{"formula": "intermetallic TiTaNiCu2", "sg": "P4/nmm", "case": "-3.6% biaxial strain in the (110) plane, other dimensions held", "xc": "PET-OMat-S (machine-learned potential)", "strain energy Es [meV/atom]": 48.70, "mean biaxial stress (tension positive) [GPa]": -17.12}
{"formula": "Bi2Sb2Se3", "sg": "R-3m", "xc": "rev-vdW-DF2", "volumetric mass density [g/cm3]": 7.205, "nearest-neighbor distance averaged over all atoms [Å]": 2.931, "unit cell dimension a [Å]": 4.239, "unit-cell parameter c [Å]": 39.92, "average first-shell bond length around the Se site [Å]": 2.995}
{"formula": "CS2 (carbon disulphide)", "sg": "Pbcn", "xc": "PET-OMAD-S+D3(BJ) (machine-learned potential)", "atomic volume [Å3/atom]": 23.1}
{"formula": "Nb2Ta2S7Te", "sg": "Pm", "case": "on the lattice of Nb2Re2S7Te", "xc": "r2SCAN+D3(BJ)", "nearest-neighbor distance averaged over all atoms [Å]": 2.461, "average nearest-neighbor distance at the 6-coordinate Ta site [Å]": 2.470}
{"formula": "C4H12Br2CuN20", "sg": "P4nc", "xc": "SevenNet-l3i5+D3(BJ) (machine-learned potential)", "min. optical phonon freq. at Γ (imag. as negative) [cm-1]": -25.65}
{"formula": "MgCu2SiS2TeSe", "sg": "Cm", "case": "Cm order with 50% unlike pairs", "xc": "r²SCAN", "volumetric mass density [g/cm3]": 4.274, "nearest-neighbor distance averaged over all atoms [Å]": 2.306, "unit cell dimension a [Å]": 11.18, "cell length b [Å]": 8.019, "unit-cell parameter c [Å]": 7.806, "conventional-cell β [deg]": 90.41}
{"formula": "VPt2S4Te2", "sg": "C2/m", "xc": "MVS", "net magnetic moment μ [Bohr magnetons per atom]": 0.15}
{"formula": "wolframite-type gallium orthotantalate", "sg": "P2/c", "case": "+1% biaxial strain in the (010) plane", "xc": "DD-RSH-CAM", "computed band gap Eg [eV]": 6.36, "experiment": "unstrained GaTaO4 (P2/c): band gap 4.61 eV (powder, diffuse reflectance)"}
{"formula": "B7N3As2Sb2", "sg": "R3m", "xc": "HSE06", "remark": "doubtful: it includes the strain energy of another functional's geometry", "ΔEf [eV per atom]": 0.45}
{"formula": "Ca3MgZn2N2As2", "sg": "Pm", "xc": "r²SCAN", "energy at which optical absorption first reaches 10 per micrometre [eV]": 2.438, "R(589 nm) [%]": 30.63, "index of refraction n for 589 nm light": 3.473, "Im(ñ) at 589 nm": 0.136, "index of refraction n for 193 nm light": 1.632, "Im(ñ) at 193 nm": 1.757}
{"formula": "beta-lutetium disilicate", "case": "at 4.5 GPa", "xc": "WC", "computed band gap Eg [eV]": 4.74, "experiment": "Lu2Si2O7 (C2/m) at ambient pressure: optical gap 7.15 eV (10 K, exciton peak in synchrotron VUV luminescence excitation)"}
{"formula": "intermetallic MgLuCu2", "sg": "Fm-3m", "xc": "r2SCAN+D4", "ΔEf [eV per atom]": -0.17}
{"formula": "intermetallic Ni3Bi", "sg": "I4/mmm", "xc": "HSE06", "remark": "doubtful: it relaxed to a cell whose proportions differ from the given one's by over 8%", "density of electronic states g(E) within roughly 0.2 eV on either side of the Fermi level [states/eV per atom]": 0.507, "average vF [10⁵ m/s]": 6.691, "elastic stiffness coefficient c11 [GPa]": 206.0, "elastic stiffness coefficient c12 [GPa]": 105.0, "elastic stiffness coefficient c13 [GPa]": 163.9, "elastic stiffness coefficient c33 [GPa]": 162.3}
{"formula": "intermetallic Nb5In2Sn", "sg": "I4/mmm", "xc": "optB88-vdW", "density of electronic states g(E) within roughly 0.2 eV on either side of the Fermi level [states/eV per atom]": 0.541}
{"formula": "AuCu5P (gold copper phosphide)", "sg": "P4/mmm", "xc": "LDA", "atomic volume [Å3/atom]": 12.6}
{"formula": "CdMg7S6Se2", "sg": "P3m1", "case": "+3% biaxial strain in the (0001) plane, other dimensions held", "xc": "PBEsol", "computed band gap Eg [eV]": 2.16}
{"formula": "2H-InAgO2", "xc": "r²SCAN", "atomic volume [Å3/atom]": 14.8, "experiment": "InAgO2 (R-3m): volume 14.63 Å³/atom (diffraction)"}
{"formula": "BaCu3O4 (barium copper oxide)", "sg": "Cmmm", "case": "+0.75% uniaxial strain along [001]", "xc": "r²SCAN", "longest Ba bond length in the first coordination shell [Å]": 2.815, "average lateral strain [%]": -0.066}
{"formula": "intermetallic LiNbRhTl", "sg": "F-43m", "xc": "MS0", "atomic volume [Å3/atom]": 15.8}
{"formula": "LaAgSbF", "sg": "P4/nmm", "case": "-3% uniaxial strain along [001]", "xc": "PBEsol", "atomic volume [Å3/atom]": 20.3}
{"formula": "TaPt2Se3Te3", "sg": "P3m1", "xc": "mBEEF", "density of electronic states g(E) within roughly 0.2 eV on either side of the Fermi level [states/eV per atom]": 0.413}
{"formula": "SiC2N4", "sg": "Pn-3m", "case": "+3.6% biaxial strain in the (111) plane", "xc": "evGW@r2SCAN", "remark": "doubtful: the step to a band edge, which was taken from another method's bands, may not hold here", "computed band gap Eg [eV]": 7.23}
{"formula": "As2SSe2", "sg": "C2/m", "case": "at 0.5 GPa", "xc": "r2SCAN+D4", "reciprocal of the direction-averaged inverse hole effective mass [mₑ]": 0.443, "median optical transition energy [eV]": 3.084}
{"formula": "InSn2TaO6 (indium tin tantalum oxide)", "sg": "Fm-3m", "xc": "r²SCAN", "reciprocal of the direction-averaged inverse hole effective mass [mₑ]": 0.472, "median optical transition energy [eV]": 5.578}
{"formula": "intermetallic La12CoAuIn4", "sg": "P-62m", "xc": "PBEsol", "min. optical phonon freq. at Γ (imag. as negative) [cm-1]": -28.90}
{"formula": "KLaTi2O6", "sg": "C2/m", "xc": "r²SCAN", "atomic volume [Å3/atom]": 16.9}
{"formula": "Ga3AlAs3Sb", "sg": "R3m", "case": "-1.2% biaxial strain in the (0001) plane", "xc": "r²SCAN", "strain energy Es [meV/atom]": 3.601, "mean biaxial stress (tension positive) [GPa]": -1.967}
{"formula": "K2AlGaS4 (potassium aluminum gallium sulfide)", "sg": "C2", "case": "on the lattice of Rb2AlGaS4", "xc": "PBEsol", "electron band mass [mₑ]": 0.40}
{"formula": "Na3AsSe3", "sg": "R3c", "xc": "r²SCAN", "computed band gap Eg [eV]": 1.99}
{"formula": "InGaS3 (indium gallium sulfide)", "sg": "Cmc2_1", "case": "+1.2% biaxial strain in the (010) plane", "xc": "r2SCAN+D3(BJ)", "reciprocal of the direction-averaged inverse hole effective mass [mₑ]": 0.805, "strain energy Es [meV/atom]": 2.683, "mean biaxial stress (tension positive) [GPa]": 1.635}
{"formula": "C17H15NO4", "sg": "P1", "xc": "r2SCAN+D4", "atomic volume [Å3/atom]": 9.3, "experiment": "volume 10.02 Å³/atom (293 K, diffraction)"}
{"formula": "KHCl2", "sg": "R-3m", "xc": "HSE06", "computed band gap Eg [eV]": 6.59}